Calculated properties

## CdZn3S4 (P-43m)
DFT (PBEsol) results
formation energy from the elements: -0.75 eV per atom

## antiperovskite tetracobalt nitride, +2.4% uniaxial strain along [111], other dimensions held
DFT (PBEsol) results
DOS within ~0.2 eV of E<sub>F</sub>: 1.361 states/eV per atom
spin polarization P close to the Fermi level: -79.75 %
largest local magnetic moment (spin contribution): 1.912 μB
σ<sub>uniaxial</sub> (tensile > 0): 8.170 GPa
observed: Co4N (Pm-3m): ordered moment = 1.48 μB (film, for Co, 300 K, XMCD)

## ordered Zr<sub>0.5</sub>Ti<sub>0.5</sub>C (Pmmn, #59)
MACE-MPA-0 (machine-learned potential) results
average volume per atom: 11.8 Å³ per atom

## wurtzite beryllium telluride, -1.5% biaxial strain in the (0001) plane
PET-MAD-S 1.6 (machine-learned potential) results
average volume per atom: 22.2 Å³ per atom

## ordered Si<sub>0.5</sub>Ge<sub>0.5</sub> (P3m1, #156)
DFT (r2SCAN) results
remark: doubtful: it includes the strain energy of another functional's geometry
formation energy from the elements: 0.03 eV per atom

## MgNi<sub>2</sub>O<sub>3</sub> (P-3m1, #164)
DFT (PBEsol) results
remark: without LO-TO splitting
highest optical phonon frequency at Γ: 531 cm-1

## SnIn<sub>2</sub>ZrO<sub>6</sub> (R32, #155)
DFT (r2SCAN) results
formation energy from the elements: -1.99 eV per atom

## CuZr (Pm-3m, #221)
DFT (r2SCAN) results
average volume per atom: 17.4 Å³ per atom

## rubidium tantalate (Amm2, #38)
SevenNet-l3i5 (machine-learned potential) results
remark: without LO-TO splitting
highest optical phonon frequency at Γ: 543 cm-1

## ordered In<sub>0.6</sub>Ga<sub>0.2</sub>Al<sub>0.2</sub>Sb (P1, #1), P1 order with 47% unlike pairs
DFT (PBE) results
crystal density: 5.150 g/cm³
average nearest-neighbor distance ⟨d<sub>NN</sub>⟩: 2.750 Å
unit-cell edge length a: 7.935 Å
unit cell dimension b: 9.144 Å
unit-cell parameter c: 10.22 Å

## Pb<sub>3</sub>Si<sub>3</sub>C<sub>2</sub> (P3m1, #156)
WC results
remark: doubtful: it includes the strain energy of another functional's geometry
formation energy from the elements: 0.32 eV per atom

## rock-salt titanium nitride, -1% uniaxial strain along [001]
DFT (PBE) results
crystal density: 5.397 g/cm³
average nearest-neighbor distance ⟨d<sub>NN</sub>⟩: 2.103 Å
distance from nitrogen to the closest atom in its first coordination shell: 2.103 Å
largest N–ligand distance in the first coordination shell: 2.128 Å
mean transverse strain ε<sub>trans</sub>: 0.190 %
observed: unstrained TiN (cubic, Fm-3m): density = 5.4 g/cm³ (293 K)

## AgCuBr<sub>2</sub> (R3m, #160), +0.75% uniaxial strain along [0001]
GFN1-xTB (tight binding) results
electron effective mass: 0.52 mₑ

## GaScBN<sub>3</sub> (P3m1, #156), on the lattice of GaAlBN3
DFT (r2SCAN) results
remark: doubtful
electron effective mass: 1.50 mₑ

## Cu<sub>2</sub>CN<sub>2</sub> (I4/mmm, #139), -0.75% biaxial strain in the (100) plane
DFT (PBEsol) results
lowest q = 0 optical phonon frequency ν<sub>opt</sub> (minus sign if imaginary): 51.82 cm-1

## Ge<sub>2</sub>Ga<sub>2</sub>Te<sub>5</sub> (P-3m1, #164), +2.4% biaxial strain in the (0001) plane
rev-vdW-DF2 results
remark: doubtful
DOS within ~0.2 eV of E<sub>F</sub>: 0.397 states/eV per atom
total energy per atom referenced to zero strain: 6.557 meV per atom